Ag3SO4F [P-43m], uniaxially strained by -3% along [110], zero transverse strain by HSE06 (remark: without LO-TO splitting) -> maximum zone-center phonon frequency (no LO-TO splitting) 1103 cm-1
InAl4P5 [I-4m2] by r2SCAN (remark: without LO-TO splitting) -> maximum zone-center phonon frequency (no LO-TO splitting) 473 cm-1
CdZn5S4Te2 [Cm] by HSE06 (remark: without LO-TO splitting) -> maximum zone-center phonon frequency (no LO-TO splitting) 313 cm-1
2H-tungsten(IV) selenide, -1% [0001] uniaxial strain by r2SCAN+D3(BJ) (remark: without LO-TO splitting) -> maximum zone-center phonon frequency (no LO-TO splitting) 312 cm-1 [lab value: unstrained WSe2 (P63/mmc): highest zone-centre phonon = 310 cm⁻¹ (resonant Raman scattering)]
TaMoIrPt [Pmmm] by PBEsol (remark: without LO-TO splitting) -> maximum zone-center phonon frequency (no LO-TO splitting) 223 cm-1
Ge3Si7 [R3m] by GFN1-xTB (tight binding) (remark: without LO-TO splitting) -> maximum zone-center phonon frequency (no LO-TO splitting) 434 cm-1 [lab value: Ge3Si7 (alloy, Fd-3m): highest zone-centre phonon = 499 cm⁻¹ (film, Raman)]
Pt2Si [I4/mmm] by HISS (remark: without LO-TO splitting) -> maximum zone-center phonon frequency (no LO-TO splitting) 338 cm-1
In4AlP3As2 [R3m] by PBEsol (remark: without LO-TO splitting) -> maximum zone-center phonon frequency (no LO-TO splitting) 424 cm-1
KIrS2 [R3m], uniaxially strained by +3% along [0001], zero transverse strain by HSE06 (remark: without LO-TO splitting) -> maximum zone-center phonon frequency (no LO-TO splitting) 343 cm-1
ZnCrF6 [R-3] by PBEsol (remark: without LO-TO splitting) -> maximum zone-center phonon frequency (no LO-TO splitting) 628 cm-1
Ga2Al3P4As [Imm2], under 4 GPa by r2SCAN (remark: without LO-TO splitting) -> maximum zone-center phonon frequency (no LO-TO splitting) 488 cm-1
Ca6Bi3IBr2 [C2/m] by PBEsol (remark: without LO-TO splitting) -> maximum zone-center phonon frequency (no LO-TO splitting) 198 cm-1